Sc₄La₂As₂S (Cm), (001)-plane biaxial strain: -0.8% | DFT-HSE06 | computed VBM–CBM gap 0.0 eV
Cu₂PdTe₆ (P3̄1m), (0001)-plane biaxial strain: +0.5% | DFT-r2SCAN | volume per atom 24 A^3/atom
Cd₂Pd (C2/m) | MACE-MPA-0 (machine-learned potential) (remark: without LO-TO splitting) | maximum zone-center phonon frequency (no LO-TO splitting) 150 cm⁻¹
PbCuF₆ (P3̄1c) | DFT-r2SCAN | theoretical density 5.892 g/cm³ | mean nearest-neighbour (NN) spacing 1.985 angstrom | a 5.094 angstrom | length of lattice vector c 9.652 angstrom | mean bond length between the Pb site and its 6 nearest neighbours 2.107 angstrom
Al₄PtCo₂ (Imm2) | DFT-r2SCAN | volume per atom 13 A^3/atom
PbSi₅Ge₆ (P3m1) | MS2 | mean density of states in a window of roughly ±0.4 eV centred on E_F 0.141 states/eV per atom
LiS (P6₃/mmc) | DFT-r2SCAN | formation energy per atom -1.1 eV per atom
Ba3Mg6Pt3Ag2Au (Fmm2), +1.5% biaxial strain in the (010) plane | HSE12s (remark: doubtful: the average over energy may be far from the value at the Fermi level itself, and can even change the other way) | mean density of states in a window of roughly ±0.4 eV centred on E_F 0.387 states/eV per atom
Cd3HgSeS3 (Ima2) | DFT-HSE06 | formation energy per atom -0.6 eV per atom
C4H5N3O5 (P-1), at 3 GPa | rVV10 (remark: doubtful) | m_e* 4.09 m_0
GaMn₇ (I4/mmm) | BLYP | net magnetic moment μ 0.3 Bohr magnetons per atom
InNbTaSi (P3̄m1) | DFT-r2SCAN | computed VBM–CBM gap 0.0 eV
Al₂TiLa₃O₉ (P3̄m1), +3% equibiaxial strain in (112̄0), other strain components zero | PBEsol+DMFT | long-time d-shell moment in the paramagnet (maximum over sites) 0.916 Bohr magnetons | largest unscreened (instantaneous) d-shell local moment 1.353 Bohr magnetons
NbWCu2Al4 (C2) | DFT-HSE06 | volume per atom 15 A^3/atom
A15 PtV₃ (Pm3̄n), -1% [111] uniaxial strain | DFT-PBEsol | computed VBM–CBM gap 0.0 eV; vs observed: unstrained PtV3 (A15, Pm-3n): band gap = 0 eV (a metal, no gap)
cubic BaZrO3 (Pm-3m) | TM | volume per atom 15 A^3/atom; vs observed: volume = 14.73 Å³/atom (diffraction)